Calculated properties

- Li3Ag (Fm-3m), (110)-oriented surface, film thickness 6.8 Å: PBE+D4 vacuum work function 3.4 eV
- Mg2PtSi (P6_3/mmc), (10-10)-oriented surface, film thickness 3.7 Å: DFT (LDA) vacuum work function 3.5 eV
- NbSe2, sheet: rSCAN vacuum work function 5.7 eV
- C (R-3m), sheet, 2 layers: vdW-DF-cx vacuum work function 4.5 eV [experiment: C (P63/mmc): work function 4.8 eV (film, 7 layers, Kelvin probe force microscopy in ultra-high vacuum)]
- hcp Tc (P63/mmc), (10-10) surface, 11.8 Å film: rev-vdW-DF2 vacuum work function 4.8 eV [experiment: Tc (P63/mmc): work function 4.88 eV (polycrystal)]
- Mg2ZnO3 (P-3m1), (10-10)-oriented surface, film thickness 10.3 Å: DFT (LDA) vacuum work function 4.2 eV
- GaInN2 (R-3m), (11-20) surface, 4.8 Å film: PBE+D3(BJ) vacuum work function 4.5 eV
- CoAl5, slab model of the (001) surface, approximately 13 Å thick, {111} in cubic notation: DFT (LDA) vacuum work function 4.3 eV
- VSeTe (P-3m1), sheet, 3 layers: PBE+D2 (remark: doubtful) vacuum work function 5.3 eV
- TiWTaC3 (P3m1), (11-20)-oriented surface, film thickness 7.7 Å: DFT-PBEsol vacuum work function 4.2 eV
- MnP-type CrP (Pnma), (001) surface, 8.9 Å film: DFT-PBE (remark: doubtful) vacuum work function 4.9 eV
- Ir2B3 (C2/m), (100)-oriented surface, film thickness 10.5 Å: DFT-PBE vacuum work function 5.3 eV